Computed values

HSE06 run on orthorhombic BaSi2 [Pnma] finished: calculated smallest valence-to-conduction band separation at the same k-point = 1.41 eV; vs observed: BaSi2 (Pnma): smallest direct gap 1.39 eV (film, 500 nm, 295 K, direct absorption edge from photocurrent spectrum)